At the RPA@r2SCAN level, NiSi₂ (C2/m, No. 12) shows a heat of formation of -0.13 eV/atom. In the lab, NiSi2 (Fm-3m) shows a formation enthalpy of -20.85 kcal/mol (298 K).
According to DFT (PBEsol), Nb₁₅Co (Cmmm, No. 65) (+0.8% uniaxial strain along [010]) has a mean atomic volume of 17.0 A^3/atom.
At the r2SCAN meta-GGA level, IrCu3 (C2/m) (+1% biaxial strain in the (001) plane) shows a DOS near E_F (about ±0.2 eV) of 0.642 states/eV per atom, an average electron speed at the Fermi level of 3.920 10⁵ m/s, an E_strain of 1.309 meV per atom and an average in-plane normal stress (+ tensile, − compressive) of 1.864 GPa.
According to HSE06+D3, β-PbO (Pbcm) (at 0.5 GPa) has a calculated band gap E_g of 3.02 eV. Measurements on PbO (massicot (β), Pbcm) at ambient pressure find a band gap of 2.8 eV (approximate value).
According to DFT (PBEsol), LaSH (P6̄m2, No. 187) has an average electron effective mass of 0.37 m_e.
According to MACE-MPA-0 (machine-learned potential), HfScIr2 (P4/mmm) has a mean atomic volume of 17.3 A^3/atom.
At the r2SCAN meta-GGA level, LaTaN₂O (Fmmm, No. 69) (-1.5% uniaxial strain along [100]) (remark: doubtful) shows an average electron effective mass of 0.39 m_e.
According to DFT (PBEsol), PbMn₂Cl₆ (P3̄1m, No. 162) (-1% uniaxial strain along [0001]) has an average transverse strain of 0.312 %.
According to HSE06+D3(BJ), C₆H₁₁NO₅ (P1, No. 1) (+0.5% uniaxial strain along [010]) has a calculated band gap E_g of 6.63 eV.
At the HSE06 hybrid DFT level, In₆AsP₅ (P31m, No. 157) shows a mean atomic volume of 26.1 A^3/atom.
According to rVV10, C4Cl4S3 (P-1) has a mean atomic volume of 20.3 A^3/atom. Experimentally, it has a volume of 21.18 Å³/atom (180 K, diffraction).
At the r2SCAN meta-GGA level, TiNb2Mo4 (R3m) shows a mean atomic volume of 16.9 A^3/atom.
According to MACE-MPA-0 (machine-learned potential), MnPtSi2 (P21) has a mean atomic volume of 13.0 A^3/atom.
According to DFT (PBEsol), Rb₂AgNiF₆ (Fm3̄m, No. 225) has a mean atomic volume of 14.8 A^3/atom.
At the PBEsol+SOC level, ordered ZrTa₁.₅Nb₀.₅N (P4mm, No. 99) (+1.6% biaxial strain in the (001) plane, other dimensions held) shows a DOS near E_F (about ±0.2 eV) of 0.650 states/eV per atom.
At the GW (G0W0@PBE) level, ordered Mg₀.₂₅Zn₀.₇₅S₀.₂₅Te₀.₇₅ (Amm2, No. 38) (-2% uniaxial strain along [100]) shows a calculated band gap E_g of 1.28 eV.
At the HSE06 hybrid DFT level, ScPt₅P (P4/mmm, No. 123) shows a bulk modulus of 230 GPa.
At the LAK level, FrRb2SbTe4 (I-42m) shows a m_h* (harmonic average over directions) of 1.233 m_e.
At the MS-B86bl level, CuBi₂F₈ (C2/m, No. 12) shows a maximum local spin moment of 0.779 μB.
At the DFT (PBEsol) level, Y₂Fe₁₇ (R3̄m, No. 166) shows a total magnetic moment per atom of 1.58 μB/atom. Measurements on it find a saturation moment per atom of 1.768 μB (powder, 4.2 K, vibrating sample magnetometer).
At the OFR2 level, Co₂PtTiSi₂ (P4̄m2, No. 115) shows a mean atomic volume of 14.1 A^3/atom.
According to r2SCAN+rVV10, Ti₄NiAg (P4/mmm, No. 123) has a mean atomic volume of 15.6 A^3/atom.
According to r2SCAN meta-GGA, MgPb₃S₂SeTe (I4mm, No. 107) has an energy at which optical absorption first reaches 10 per micrometre of 1.781 eV, a reflectance R at λ = 589 nm of 42.84 %, a refractive index at 589 nm of 4.519, an optical constant k at λ = 589 nm of 1.078, a refractive index at 193 nm of 1.321 and an optical constant k at λ = 193 nm of 1.899.
According to r2SCAN meta-GGA, Ti₄Co₅Al (P4/mmm, No. 123) has a calculated band gap E_g of 0.00 eV.
At the PET-MAD-S 1.6 (machine-learned potential) level, ZrAuAl (Imma, No. 74) shows a lowest zone-center optical phonon frequency (negative if imaginary) of 50.39 cm⁻¹.
At the DFT-LDA level, MgSnPSb (I2₁2₁2₁, No. 24) (remark: doubtful: it includes the strain energy of another functional's geometry) shows a heat of formation of -0.15 eV/atom.
At the r2SCAN meta-GGA level, Ga (R3̄m, No. 166) (-1.5% biaxial strain in the (0001) plane) shows a lattice strain Δd/d_0 of the (0001) planes of 0.671 %.
At the PBEsol+D3(BJ) level, C₉H₅N (P1̄, No. 2) (at 1 GPa) shows a calculated band gap E_g of 2.83 eV.
According to r2SCAN meta-GGA, KNbO₃ (Amm2, No. 38) has an average electron effective mass of 0.53 m_e.
At the AM05 level, Ti₂MnRh₂CuGa₂ (P4̄m2, No. 115) (remark: doubtful: it includes the strain energy of another functional's geometry) shows a heat of formation of -0.62 eV/atom.
According to RPA@r2SCAN, PdNi₆Sn₄ (P3m1, No. 156) (remark: doubtful: it includes the strain energy of another functional's geometry) has a heat of formation of -0.19 eV/atom.
According to DFT (PBEsol), cubic BaRuO₃ (remark: doubtful) has a mean atomic volume of 12.6 A^3/atom. When BaRuO3 (R-3m) is measured, the volume is 13.78 Å³/atom (diffraction).